[GGA-PBE] fluorite-type Al2Cu in Fm-3m, neutral Al vacancy, 24-atom cell: density of states within about 0.4 eV of the Fermi level = 0.330 states/eV per atom
[GGA-PBE] MgZn4O5 in R3m, Mn substituting for Zn (site 4 of 4), 1 in 12: lattice constant a = 3.277 Å, lattice constant c = 40.05 Å, mean distance from the doped site to its 4 nearest neighbours = 2.041 Å, change in volume per atom = 0.533 %
[MACE-MPA-0+D3(BJ) (machine-learned potential)] Sc2AlInN4 in Pmm2: volume = 10.8 Å³ per atom
[PET-OMat-S (machine-learned potential)] Ta5MoC6 in C2/m, (100) surface, 4.7 Å film: surface energy = 2.89 J/m²
[LDA] rhombohedral GeSb2STe3 in R3m, #160, sheet, 1L (remark: doubtful): ionization potential = 5.43 eV
[GGA-PBE] (100)-oriented tetragonal Ni3Fe surface in I4/mmm, #139, film thickness 5.3 Å: density of states within about 0.2 eV of the Fermi level = 1.247 states/eV per atom, spin polarisation near the Fermi level = -71.57 %, largest spin moment on one atom = 3.044 μB
[r2SCAN+D3(BJ)-ATM] monoclinic Ga4Te3S in Cm, #8: volume = 28.5 Å³ per atom
[GGA-PBE] HfZrC2 in R-3m: density of states within about 0.4 eV of the Fermi level = 0.149 states/eV per atom
[GGA-PBE] trigonal CoCu in P-3m1, #164: volume = 11.4 Å³ per atom
[HSE] H2CdO2 in P-3m1: theoretical band gap = 3.31 eV [experiment: H2CdO2 (P-3m1): band gap 4.45 eV (nanostructure, 40 nm, optical absorption)]
[GGA-PBE] HfTiN2 in P4/mmm, (110) surface, 6.5 Å film: work function = 2.39 eV
[LDA] HfZrSe4 in C2/m, sheet, 2 layers: theoretical band gap = 0.21 eV
[PET-OMat-S (machine-learned potential)] vacancy-ordered double perovskite Cs2WCl6 in Fm-3m, (110) surface, 10.7 Å film: surface energy = 0.07 J/m²
[HSE06@PBE] β-Ge3N4 in P63/m, (0001) surface, 4.6 Å film: electron affinity = 5.39 eV
[GGA-PBEsol] monoclinic cobalt aluminide (CoAl) in C2/m, #12, (001) surface, film thickness 7.8 Å: work function = 4.40 eV
[GGA-PBE] Na4SeSO8 in F222: volume = 14.0 Å³ per atom